Computed values

When MgSiAs2 (I-42d) is measured, the band gap is 1.83 eV. DD-RSH-CAM with spin-orbit coupling predicts that chalcopyrite MgSiAs2 (I-42d) has a computed E_gap of 1.85 eV.